r2SCAN+SOC predicts that a (100) slab of CaPt<sub>3</sub>Si (I4mm) (film thickness 8.0 Å) has a work function of 4.10 eV. HSE06 predicts that a (10-10) slab of Ti<sub>6</sub>CuGa<sub>2</sub> (P-62m) (film thickness 6.3 Å) has a theoretical energy gap of 0.00 eV. vdW-DF2 predicts that a Sn dopant on a Pt site (SnPt) in A15 Cr<sub>3</sub>Pt (1 in every 8 substituted) has an average DOS within approximately ±0.4 eV of the Fermi level of 1.307 states/eV per atom. HSE06 gives a Sb dopant on an Os site (SbOs) in Cs<sub>2</sub>K<sub>2</sub>OsO<sub>4</sub> (C2/m) (1 in every 4 substituted) (remark: doubtful: it includes the strain energy of another functional's geometry) a ΔE<sub>sub</sub> of 0.97 eV. r2SCAN predicts that an Y dopant on a Sr site (YSr) (9-fold site) in Sr<sub>4</sub>Ti<sub>3</sub>O<sub>10</sub> (I4/mmm) (25% Y substitution) has a lattice parameter a of 3.905 angstrom, a c-axis lattice parameter of 27.79 angstrom and a lattice volume change on a per-atom basis of -1.287 %. HSE06+D3 predicts that ZrSnS<sub>3</sub>Se (Cm) has a lattice parameter a of 13.71 angstrom, a unit-cell parameter b of 3.682 angstrom, a c-axis lattice parameter of 6.475 angstrom, a calculated density of 4.363 g/cm³, an average nearest-neighbor distance of 2.568 angstrom and an interaxial angle β in the conventional cell of 116.3 degrees. HSE06 gives a neutral Ti monovacancy (VTi) (site 2 of 2) in Ti<sub>6</sub>GaSi (P-6m2) (24-atom supercell, referenced to the pure elements) (remark: doubtful: it includes the strain energy of another functional's geometry) a defect formation enthalpy ΔH<sub>f</sub> of 1.97 eV. MACE-MPA-0 (machine-learned potential) predicts that an O dopant on a N site (ON) (site 1 of 6) in Sn<sub>2</sub>GeSi<sub>3</sub>N<sub>8</sub> (Cm) (1 in every 16 substituted) has a ΔE<sub>sub</sub> of -2.62 eV. PBEsol predicts that Nb<sub>2</sub>TaVGe<sub>4</sub>Sb<sub>4</sub> (I4mm) has an E<sub>f</sub> of -0.34 eV per atom. PBEsol gives a neutral Be monovacancy (VBe) (site 1 of 2) in Be<sub>2</sub>Ru (P6<sub>3</sub>/mmc) (36-atom supercell, Be-rich conditions) a defect formation enthalpy ΔH<sub>f</sub> of 1.95 eV. HSE06 gives a Zn dopant on a Pt site (ZnPt) (site 3 of 4) in Nb<sub>2</sub>Pt<sub>9</sub>Al (P4/mmm) (1 in every 18 substituted) an average DOS within approximately ±0.4 eV of the Fermi level of 0.536 states/eV per atom. HSE06 predicts that the neutral Au self-interstitial (Au<sub>i</sub>) in Y<sub>2</sub>Au<sub>2</sub>Sn (P4<sub>2</sub>/mnm) (40-atom supercell) has an average DOS within approximately ±0.4 eV of the Fermi level of 0.354 states/eV per atom. PET-OMat-S (machine-learned potential) gives Ba<sub>2</sub>Zn<sub>3</sub>HgAl<sub>2</sub>Ge<sub>2</sub> (C2) an atomic volume of 23.4 Å^3/atom. r2SCAN gives an In dopant on a Hg site (InHg) in ThHg<sub>3</sub> (P6<sub>3</sub>/mmc) (1 in every 18 substituted) a lattice parameter a of 6.802 angstrom, a c-axis lattice parameter of 4.981 angstrom, an average bond length at the dopant site (12 nearest neighbors) of 3.285 angstrom and a lattice volume change on a per-atom basis of 0.257 %. GW (G0W0 from r2SCAN) gives a sheet of Ga2TeSe (P63mc) (1 layer) a theoretical minimum vertical band gap of 2.826 eV. In experiments on GaTe0.5Se0.5 (alloy, monoclinic, C2/m), the band gap is 1.8 eV (nanostructure, photoluminescence). MS0 gives a (11-20) slab of B<sub>5</sub>P<sub>2</sub>AsSb<sub>2</sub> (R3m) (film thickness 6.9 Å) an electron affinity χ of 4.58 eV.